Computed values

crystal  space group  case  experiment  method  remark  result
AlB3N3P  Pmm2  at 1.5 GPa  -  PBE+D3(BJ)  -  lattice parameter a 2.791 angstrom; lattice parameter b 6.302 angstrom; unit cell dimension c 5.002 angstrom; density ρ 2.499 g cm⁻³; mean nearest-neighbour (NN) spacing 1.547 angstrom; shortest N–neighbor distance in the first coordination shell 1.434 angstrom
Al7Ni5Sc  Imm2  -  -  DFT-PBE  -  magnetization M 0.00 Bohr magnetons per atom
Ag3CY  Pm-3m  -  -  DFT-PBEsol  without LO-TO splitting  top zone-centre optical mode 432 cm-1
L12 LaPd3  Pm-3m  -  volume 18.89 Å³/atom (diffraction)  PET-OMat-S (machine-learned potential)  -  mean atomic volume 18.9 A^3/atom
EuNi5P3  Cmcm  -  -  PBE+U  -  magnetization M 0.78 Bohr magnetons per atom
CNaO3Rb  P3m1  uniaxially strained by -1.5% along [0001], zero transverse strain  -  DFT-PBEsol  -  ΔE vs. the undeformed cell 0.521 meV per atom; tension-positive uniaxial stress -0.559 GPa
Fe2LaP2  I4/mmm  -0.8% biaxial strain parallel to (001)  -  DFT-PBE  -  electronic density of states near the Fermi level (within about 0.2 eV) 0.759 states/eV per atom; ΔE vs. the undeformed cell 1.614 meV per atom; average in-plane stress (σxx + σyy)/2 (tensile > 0) -1.887 GPa
HgMn3Te4  P-3m1  moments aligned ferromagnetically  -  rSCAN  -  electronic density of states near the Fermi level (within about 0.4 eV) 0.473 states/eV per atom; spin polarization ratio near the Fermi energy 33.15 %; largest atomic spin magnetic moment 4.017 μ_B